DFT results

| Crystal | Space group | Case | Method | Volume per atom [Å3/atom] | experimental value |
|---|---|---|---|---|---|
| RbF | Pm-3m | - | PBE+D3(BJ) | 20.0 | RbF (Fm-3m): volume 22.43 Å³/atom (diffraction) |
| CoAg2Cu | P2/m, #10 | - | PBEsol | 14.0 | - |
| L12 Pt3Mn | Pm-3m, #221 | spins alternating (110) planes | PBE | 15.1 | Pt3Mn (Pm-3m): volume 14.80 Å³/atom (diffraction) |
| L10 AuCu | P4/mmm | -2% biaxial strain in the (001) plane | PET-OMat-S (machine-learned potential) | 14.8 | unstrained AuCu (P4/mmm): volume 14.39 Å³/atom (diffraction) |